Calculated properties

wurtzite beryllium oxide (P63mc) was studied in rev-vdW-DF2, where its cell length a equals 2.705 Å and its unit-cell edge length c equals 4.395 Å. Measurements on it find a = 2.698, c = 4.377 Å (alpha, 298 K).
Magnéli phase tetravanadium heptoxide was studied in HSE06 hybrid DFT, where its cell length a equals 5.524 Å, its cell length b equals 6.833 Å, its unit-cell edge length c equals 6.960 Å, its angle between the b and c axes equals 63.45 degrees, its interaxial angle β equals 71.36 degrees and its angle between the a and b axes equals 76.34 degrees. Measurements on it find a = 5.504 Å (four-circle X-ray diffraction, on the paper's own axes).
Within r2SCANh, B31 nickel monosilicide is found to have a cell length a of 5.082 Å, a cell length b of 3.347 Å and a unit-cell edge length c of 5.524 Å. When it is measured, a = 5.175, b = 3.332, c = 5.609 Å (diffraction, on the paper's own axes).
Ni2P (P-62m) was studied in vdW-DF-cx, where its cell length a equals 5.826 Å and its unit-cell edge length c equals 3.331 Å. Measurements on it find a = 5.85, c = 3.37 Å (Fe2P type).